First-principles data

Calculations on Li<sub>9</sub>SbAs<sub>2</sub> (I4/mmm, No. 139) with DFT-HSE06 yield an atomic volume of 15.2 Å^3/atom.

With r2SCAN+U, we obtain for Ag2NiPdF6 (R-3) an atomic volume of 13.0 Å^3/atom.

Calculations on BaHgSn (Pnma) with DFT-r2SCAN yield an atomic volume of 31.7 Å^3/atom. In the lab, BaHgSn (P63/mmc) shows a volume of 33.17 Å³/atom (diffraction).

With r2SCAN+rVV10, we obtain for HgAu<sub>2</sub>O<sub>2</sub> (C2/c, No. 15) an atomic volume of 17.3 Å^3/atom.

Calculations on Mg(OH)Br (P63mc) with r2SCAN+D3 yield an atomic volume of 13.9 Å^3/atom.

With DFT-r2SCAN, we obtain for TaRuP (P-62m, No. 189) an atomic volume of 14.1 Å^3/atom.

Calculations on Se3Br2 (C2/m) with r2SCAN+D4 yield an atomic volume of 35.0 Å^3/atom.

Calculations on Ti<sub>2</sub>NbSi<sub>6</sub> (Fddd, No. 70) with DFT-r2SCAN yield an atomic volume of 14.2 Å^3/atom.

Calculations on NaCa2Ru2Si2 (I4/mmm) with DFT-r2SCAN yield an atomic volume of 23.3 Å^3/atom.

Calculations on orthorhombic SiSe<sub>2</sub> with r2SCAN+rVV10 yield an atomic volume of 28.0 Å^3/atom. As measured, SiSe2 (Ibam) has a volume of 28.25 Å³/atom (diffraction).

With DFT-PBE, we obtain for Cs2LiNbS4 (Fddd) an atomic volume of 34.1 Å^3/atom. Experimentally, Cs2LiNbS4 (P-1) has a volume of 30.37 Å³/atom (diffraction).

With DFT-r2SCAN, we obtain for Mg2TcO4 (Imm2) an atomic volume of 10.9 Å^3/atom.